At the PBEsol level, Cu2SiSe4 (I-42m) shows a ΔHf of -0.2 eV per atom.

At the MACE-MPA-0 (machine-learned potential) level, TaW3S5Te3 (Pm) (remark: doubtful: it includes the strain energy of another functional's geometry) shows a ΔHf of -0.6 eV per atom.

At the PBEsol level, MnCoP (P-62m) shows a ΔHf of -0.7 eV per atom.

According to mBEEF, Hf5Ga2C3 (R-3m) (remark: doubtful: it includes the strain energy of another functional's geometry) has a ΔHf of -0.9 eV per atom.

At the PET-OMAD-S (machine-learned potential) level, Cu2ZnPbS4 (P-42m) shows a ΔHf of -0.4 eV per atom.

According to MS-PBEl, Hf3NbSe8 (P-6m2) (remark: doubtful: it includes the strain energy of another functional's geometry) has a ΔHf of -1.1 eV per atom.

According to r²SCAN, AlB2-type VB2 has a ΔHf of -0.8 eV per atom. In the lab, it shows a formation enthalpy of -203.7 kJ/mol, or -0.7037 eV/atom (298 K, phase equilibria).

At the WC level, Y2Pt3Pd3 (Pmmm) (remark: doubtful: it includes the strain energy of another functional's geometry) shows a ΔHf of -0.9 eV per atom.

At the LDA level, BePb3Te3S (R3m) (remark: doubtful: it includes the strain energy of another functional's geometry) shows a ΔHf of -0.2 eV per atom.

According to PBEsol, Li5AgCu (Imm2) has a ΔHf of 0.0 eV per atom.

According to MS0, CrNi6Si (P4/mmm) (remark: doubtful) has a ΔHf of -0.2 eV per atom.

At the r²SCAN level, TiNi3Si2 (C2/m) shows a ΔHf of -0.6 eV per atom.